Computed values

PBEsol gives GeSi7C2 [R3m] (at 2 GPa) a calculated band gap Eg of 0.0 eV. HSE06 gives Pt2Mo-type VNi2 [Immm] (biaxial ε∥ = +0.8%, (010) plane) a calculated band gap Eg of 0.0 eV. r²SCAN gives orthorhombic Ba4SeTe3 [Pmmm] (-2.4% (001) biaxial strain, out-of-plane dimension fixed) a calculated band gap Eg of 1.9 eV. Experimentally, Mg0.5Zn0.5O (alloy) has a band gap of 4.5 eV (film, metastable solid solution). HSE06 predicts that MgZnO2 [Pmc21] has a calculated band gap Eg of 3.8 eV. HSE06 gives tetragonal TiNi2Al3 [P4/mmm] a calculated band gap Eg of 0.0 eV. HSE12s+SOC predicts that hexagonal AgAl2B6 [P6/mmm] has a calculated band gap Eg of 0.0 eV. optB88-vdW predicts that Y6SbAs3Se2 [C2] has a calculated band gap Eg of 0.0 eV. HSE06 gives monoclinic Na2AuCoO4 [Cm] (biaxial ε∥ = +1.5%, (100) plane) a calculated band gap Eg of 3.7 eV. r²SCAN predicts that orthorhombic Ni2CoIn3 [Cmmm] (in the unit cell of Ni2AuIn3) has a calculated band gap Eg of 0.0 eV. vdW-DF2 gives B2 YIn [Pm-3m] a calculated band gap Eg of 0.0 eV. rMGGAC gives hexagonal InSeF [P63mc] a calculated band gap Eg of 1.3 eV. Experimentally, CaTe (Fm-3m) has an optical gap of 4.1 eV. GW (G0W0 from r2SCAN) gives cubic CaTe [F-43m] a calculated band gap Eg of 4.6 eV. r²SCAN predicts that cubic Rb2Pt [Fm-3m] (in the unit cell of Cs2Pt) has a calculated band gap Eg of 1.5 eV. HSE06 predicts that orthorhombic MgHfZnGa [Pmmm] (in the unit cell of MgTiZnGa) has a calculated band gap Eg of 0.0 eV. r2SCAN+D3(BJ)-ATM predicts that TiMoGe2 [Imm2] has a calculated band gap Eg of 0.0 eV. When unstrained Li2O (Fm-3m) is measured, the band gap is 8.0 eV (single crystal). PBE0 predicts that tetragonal Li2O [P42/mnm] (biaxial ε∥ = -3.6%, (110) plane) has a calculated band gap Eg of 5.7 eV. HISS+SOC predicts that rhombohedral In4Al3Sb4As3 [R3m] (in the unit cell of Ga4Al3Sb4As3) has a calculated band gap Eg of 0.3 eV. PBEsol predicts that rhombohedral Cu3VS3Se [R3m] (uniaxial [11-20] strain of +1.5%, laterally clamped) has a calculated band gap Eg of 0.9 eV. r²SCAN gives tetragonal VPdAl2 [P4/mmm] a calculated band gap Eg of 0.0 eV. HSE06 gives Pr2Zn2Al4SiGe [Amm2] a calculated band gap Eg of 0.0 eV. HSE06 predicts that CsVCl6 [F-43m] has a calculated band gap Eg of 2.2 eV. AK13 gives K2TlAsCl6 [R3] a calculated band gap Eg of 3.2 eV. HSE06 predicts that triclinic Lu4Se5S [P-1] (in the unit cell of Y4Se5S) has a calculated band gap Eg of 2.2 eV. HSE06 gives tetragonal CdZr3N4 [I4/mmm] a calculated band gap Eg of 0.0 eV.